Simulation summary

At the HSE06 level, TlSe-type TlS shows a computed minimum direct band gap of 1.48 eV. In experiments on TlS (TlS II, α-NaFeO2 type, R-3m), the optical gap is 1.0 eV (298 K, high-pressure phase retained at ambient pressure, uncertainty 0.1 eV, optical absorption).
At the r2SCAN level, tetragonal LiAuIn4 (P4/nbm, no. 125) shows a ρ_calc of 8.50 g/cm3, an energy relative to competing phases of 41 meV per atom, an E_coh of 2.68 eV atom⁻¹ and a N(E_F) of 0.40 per eV per atom.
According to r2SCAN+rVV10, monoclinic Hg2WO4 (C2/c, no. 15) has a static dielectric constant of 16.1.
At the r2SCAN level, monoclinic Cs2Li2ZrPo4 (C2/m, no. 12) shows a formation energy of -1.02 eV atom⁻¹.
According to r2SCAN, LiIn2SbS2 (I-4m2) has a ρ_calc of 4.41 g/cm3, an energy relative to competing phases of 89 meV per atom and an E_coh of 3.22 eV atom⁻¹.
According to r2SCAN, tetragonal Ca3ZnN4 (P4/mmm, no. 123) has a mean atomic volume of 15.3 Å³/atom.
At the r2SCAN level, trigonal PbPtSe (P3121, no. 152) shows a mean atomic volume of 23.6 Å³/atom.
According to HSE06, tetragonal ordered Sn0.5Si0.5O2 (I41/amd, no. 141) has a computed electronic band gap of 4.33 eV.
According to r2SCAN+rVV10, β-ZrNI has a ρ_calc of 6.10 g/cm3, an energy relative to competing phases of 13 meV per atom and an E_coh of 5.73 eV atom⁻¹. As measured, ZrNI (FeOCl type, Pmmn) has a density of 5.31 g/cm³ (X-ray density, X-ray powder diffraction).
At the rev-vdW-DF2 level, Y2CI2 (R-3m) shows a ρ_calc of 5.52 g/cm3.
According to r2SCAN+rVV10, tetragonal CsHg2I5 (I4/mcm, no. 140) has a largest principal effective mass of holes of 7.42 m0, a vertical energy spacing from the valence band edge to the next band below of 0.00 eV, a smallest vertical gap to the next band up among states near the conduction band edge of 0.81 eV and a smallest separation ΔE_min to the next band for near-edge hole states of 0.00 eV.
According to linear response in PBEsol, ScAu2Al (Fm-3m) has an electron-phonon coupling strength of 1.22. Experiment gives it an electron–phonon coupling constant of 0.77 (by McMillan's formula, inverted McMillan formula from Tc and the Debye temperature).
According to r2SCAN, tetragonal NaZnVO4 (I-4, no. 82) has a static dielectric constant of 6.4.
At the r2SCAN level, cubic KAu (Fm-3m, no. 225) shows an effective mass of electrons of 0.36 m0.
According to HSE06, Ge6Si (R-3) has a computed minimum direct band gap of 1.35 eV.
According to r2SCAN, triclinic BaPt2O4 (P-1, no. 2) has a magnetic moment per atom of 0.00 Bohr magnetons per atom.